Computed values

lithium niobate-type magnesium metatitanate | PBE | volume 10.5 Å³ per atom [expt.: MgTiO3 (R-3): volume 10.25 Å³/atom (diffraction)]
orthorhombic Pb<sub>2</sub>BiNbO<sub>6</sub> (space group No. 38), ε_[001] = +1%, uniaxial | PBE | volume 18.2 Å³ per atom
tetragonal K<sub>2</sub>PbTiO<sub>4</sub> (space group No. 119) | PBE | density 5.158 g/cm³ | mean distance to the nearest neighbour 2.257 Å | lattice constant a 4.895 Å | lattice constant c 10.68 Å | mean distance from the K site to its 4 nearest neighbours 2.514 Å
hexagonal ThRh<sub>2</sub> (space group No. 194) | PET-OMat-S (machine-learned potential) (remark: without LO-TO splitting) | highest zone-center phonon frequency 144 cm⁻¹